| formula | space group | case | theory | result | observed |
|---|---|---|---|---|---|
| tarbuttite (Zn$_2$(PO$_4$)(OH)) | - | - | DD-r2SCANH with spin-orbit coupling | calculated band-gap energy 7.40 eV | - |
| Zn$_2$GeSe$_4$ | I$\bar{4}$2m | - | HSE | calculated smallest valence-to-conduction band separation at the same k-point 2.52 eV | - |
| Li$_4$P$_2$O$_7$ | P$\bar{1}$ | - | HSE | calculated band-gap energy 7.66 eV | - |
| ordered In$_{0.75}$Al$_{0.25}$P | I$\bar{4}$2m | - | DD-r2SCANH with spin-orbit coupling | calculated band-gap energy 2.16 eV | In0.75Al0.25P (alloy, P63mc): band gap 2.05 eV (nanostructure, 300 K, cathodoluminescence) |
| ordered In$_{0.75}$Al$_{0.25}$N | Cm | - | r2SCANh | calculated smallest valence-to-conduction band separation at the same k-point 1.37 eV; bandgap calculated with spin–orbit coupling (SOC) 1.38 eV; crystallographic density D$_x$ 6.31 g/cm^3; energy above the convex hull of competing phases 70 meV atom⁻¹ | - |
| Cs$_2$AsTe$_3$ | P2$_1$/c | - | Meep, on r2SCAN+rVV10 with the gap of HSE06 | extinction ratio of the wire grid at 193 nm 26.1 dB; transmission of the wire grid at 193 nm 28 % | - |
| (0001) Cs$_2$Sr(CO$_3$)$_2$ surface | R$\bar{3}$m | - | r²SCAN | specific surface energy 0.10 J m⁻² | - |
| ScMoO$_4$ | P$\bar{1}$ | NSP calculation | r²SCAN | crystallographic density D$_x$ 4.95 g/cm^3; atomisation energy per atom 6.30 eV/atom | - |